DFT results

Compound  Space group  Case  expt.  Functional  Calculated band gap [eV]
tetragonal AgGaS₂  -  -  band gap 2.68 eV (chalcopyrite)  HSE06@PBE  2.21
CoPtSi₂(100) surface  Pmn2₁  5.1 Å thick film  -  PW91  0.00
brucite H₂MgO₂  P3̄m1  -  -  PBE0@PBE  7.28
Cl₂Ga  Pnna  -  -  PBEsol  3.40
SSeSn  P1  -  SSeSn (alloy, P-3m1): band gap 1.59 eV (nanostructure, diffuse reflectance)  HSE06@PBE  1.40
GeSiO4  C2/m  -  -  r2SCAN  4.73
CoCu₂  -  (0001) film, ~13 Å thick ({111} of the parent cubic lattice), outermost Cu replaced by Au  -  rVV10  0.00
K2B2ZrO6  R-3m  -  -  HSE06@PBE  5.62
CeO₆Th₂(001) surface  Immm  5.8 Å thick film  -  HSE06  3.11
In4AlGaP6  P1  -  -  HSE06@PBE  1.84
Al₃AsP₂  -  (100) film, ~8 Å thick ({110} of the parent cubic lattice), outermost As replaced by Sb  -  optB86b-vdW  1.19
CoNi₅Pd₂Si₈  Pm  -  -  LDA  0.00
β-O₇Si₂Y₂(110) surface  -  10.7 Å thick film  -  HSE06@PBE  5.94
Mo₂SSeTe₂  -  sheet  -  HSE06  1.65
O₄SiSn(110) surface  C222₁  10.5 Å thick film  -  PBE  2.43
In2AlAs3  P3m1  (11-20) surface, 8.5 Å film  -  HSEsol  1.69
TiSnS4  C2/m  sheet, 2 layers  -  PBE  0.00
ScAlInGaO6  R3  -  -  r2SCAN  3.84
Co₃NV  Pm3̄m  -  -  LDA  0.00
B1 FRb  -  -  band gap 10.3 eV  HSE06@PBE  7.77
Hf₄PtS₈Se₂  -  sheet  -  HSE06  1.72
Ge₂HfO₈Sn  I4̄m2  -  -  HSE06@PBE  4.20
AsIn₄NP₂(112̄0) surface  R3m  6.1 Å thick film  -  RPBE  0.65
AsIn₂P(112̄0) surface  P3m1  6.3 Å thick film  -  PBEsol  1.08